Simulation summary

Within r2SCAN, CsCl-type MgPd (space group Pm-3m) is found to have an atomic volume of 16 Å³/atom. Experimentally, it has a volume of 15.78 Å³/atom (diffraction). Within HSE06, SnSi₂O₆ (space group C2/c) is found to have an atomic volume of 13 Å³/atom. Within HSE06+D3, lithium hafnium chloride (Li₂HfCl₆) (space group R3̄) is found to have an atomic volume of 22 Å³/atom. Hf4As8O27 (space group P21) was studied in r2SCAN, where its atomic volume equals 16 Å³/atom. Within r2SCAN, Sr₃SnNb₈O₂₄ (space group P1̄) is found to have an atomic volume of 13 Å³/atom. Within PBEsol, Cs₃VTe₄ (space group Pnma) is found to have an atomic volume of 43 Å³/atom. Within r2SCAN, titanium dioxide (TiO₂) (space group Pc) is found to have an atomic volume of 9 Å³/atom. Experiment gives TiO2 (P42/mnm) a volume of 10.40 Å³/atom (diffraction). cuprous oxide (Cu₂O) (space group I4/mmm) was studied in r2SCAN, where its atomic volume equals 13 Å³/atom. Experiment gives Cu2O (Pn-3m) a volume of 12.96 Å³/atom (diffraction). Pb8Bi9Te9 (space group Imm2) was studied in r²SCAN+rVV10, where its atomic volume equals 34 Å³/atom. Within HSE06, SrB5C2N2H3 (space group P1) is found to have an atomic volume of 9 Å³/atom. Within r2SCAN, Pb2Lu2O7 (space group Fd-3m) is found to have an atomic volume of 13 Å³/atom. Within r2SCAN, Y2Ir6B (space group Fm-3m) is found to have an atomic volume of 15 Å³/atom. Within r²SCAN+rVV10, In3GaSb4 (space group P-43m) is found to have an atomic volume of 33 Å³/atom. Within r2SCAN, Nb₃Re₂Sn₂ (space group I4/mmm) is found to have an atomic volume of 18 Å³/atom. Within HSE06, BiHf₂Ti₉O₂₄ (space group P2) is found to have an atomic volume of 11 Å³/atom. Within r2SCAN, ScAg₃Hg₂ (space group C2/m) is found to have an atomic volume of 19 Å³/atom. SnTaS2 (space group R-3m) was studied in r²SCAN+rVV10, where its atomic volume equals 21 Å³/atom. In the lab, SnTaS2 (P63/mmc) shows a volume of 20.49 Å³/atom (diffraction). Within HSE06, ScIn₅GaAl₅TeS₁₇ (space group P1) is found to have an atomic volume of 25 Å³/atom. Nb₂N₃ (space group Fddd) was studied in r2SCAN, where its atomic volume equals 12 Å³/atom. Within r²SCAN+rVV10, Ge17Se2 (space group P-4m2) is found to have an atomic volume of 23 Å³/atom. nickel nitrate (Ni(NO₃)₂) (space group R3̄) was studied in r²SCAN+U+rVV10, where its atomic volume equals 12 Å³/atom. When Ni(NO3)2 (Pa-3) is measured, the volume is 10.85 Å³/atom (diffraction). Within r²SCAN+rVV10, Ge₄Te₅ (space group P3̄m1) is found to have an atomic volume of 27 Å³/atom. iridium (Ir) (space group Cm) was studied in r2SCAN, where its atomic volume equals 16 Å³/atom. Experimentally, Ir (Fm-3m) has a volume of 14.15 Å³/atom (diffraction). Within HSE06, Mn4Si7 (space group P-4c2) is found to have an atomic volume of 12 Å³/atom. In the lab, Mn4Si7 (P-4c2) shows a volume of 12.16 Å³/atom (diffraction). AlSi2AsTe6 (space group R3) was studied in r2SCAN, where its atomic volume equals 31 Å³/atom. Na2Ba2O3 (space group R-3m) was studied in r²SCAN+rVV10, where its atomic volume equals 17 Å³/atom. Within r2SCAN, dicalcium ruthenate (Ca₂RuO₄) (space group Pbam) is found to have an atomic volume of 12 Å³/atom. Experimentally, Ca2RuO4 (Pbca) has a volume of 12.69 Å³/atom (diffraction). MgIn2(P2S6)2 (space group P2) was studied in r²SCAN+rVV10, where its atomic volume equals 22 Å³/atom. Within HSE06, Sr₄W₃O₁₃ (space group P1̄) is found to have an atomic volume of 16 Å³/atom. Tl2ZrO5 (space group Pnma) was studied in r2SCAN, where its atomic volume equals 14 Å³/atom. Sr3Rh4 (space group Immm) was studied in PBEsol, where its atomic volume equals 25 Å³/atom. Within HSEsol, CsTaN₂ (space group I4̄2d) is found to have an atomic volume of 21 Å³/atom.